AuLi2Cl3 (Cmcm) by GGA-PBEsol -> formation energy -1.2 eV per atom
siderite (FeCO3) (R-3c), -1.6% biaxial strain in the (0001) plane by DFT-LDA -> density of states within about 0.2 eV of the Fermi level 1.008 states/eV per atom, spin polarisation near the Fermi level -100 %, largest spin moment on one atom 3.546 μB; vs measured: unstrained FeCO3 (calcite type, R-3c): ordered moment = 5 μB (for Fe, neutron diffraction)
auricupride (Cu₃Au), +1.6% biaxial strain in the (001) plane, other dimensions held by r²SCAN -> density of states within about 0.2 eV of the Fermi level 0.283 states/eV per atom, energy relative to the unstrained cell 6.333 meV/atom, mean in-plane stress, positive in tension 4.973 GPa
nickel chloride, nanosheet, -1.2% biaxial strain in its plane by GGA-PBE -> ionization energy 6.6 eV
ordered Si₀.₅Sn₀.₅ (#51) by rSCAN -> calculated band gap 0.0 eV
indium oxide (#12) by r2SCAN+D4 -> volume 12 Å³ per atom; vs measured: In2O3 (R-3c): volume = 12.61 Å³/atom (diffraction)
C15 Ir₂La by WC (remark: doubtful) -> density of states within about 0.2 eV of the Fermi level 0.559 states/eV per atom
Pt-Au compound PtAu (#187), -0.5% uniaxial strain along [0001] by r²SCAN -> volume 16 Å³ per atom
InBSb2 (P-4m2), +1.5% uniaxial strain along [001] by r²SCAN -> calculated band gap 0.0 eV
wurtzite InN (P63mc), +0.75% shear strain between [11-20] and [0001] by PBE+D3(BJ) -> energy relative to the unstrained cell 0.113 meV/atom, shear stress 0.307 GPa
TiPtS₄ (titanium platinum sulfide) (#12), on the lattice of ZrPtS4 by r2SCAN+rVV10 -> electron effective mass 0.52 electron masses
La₂CoFeO₆ (lanthanum cobalt iron oxide) (#123) by optB88-vdW -> magnetic moment 0.5 μB per atom